Calculated properties

When w-aluminum nitride is calculated with GGA-PBE, the low-frequency dielectric constant is 9. Experimentally, it has a static permittivity of 8.8 (298 K).

We ran GGA-PBE on cubic perovskite strontium titanate (-3.6% biaxial strain in the (110) plane) (remark: without LO-TO splitting) and found that its highest optical phonon frequency at Γ is 600 cm^-1. In the lab, unstrained SrTiO3 (cubic perovskite, Pm-3m) shows a highest zone-centre phonon of 546 cm⁻¹ (earlier experimental reports).

When tetragonal HfNbC₂ (space group P4/mmm) is calculated with WC, the volume per atom is 12 Å^3/atom.

We ran r²SCAN on a 2D sheet of gallium selenide (GaSe) (+4% biaxial strain in its plane) and found that its ionization energy is 5.9 eV.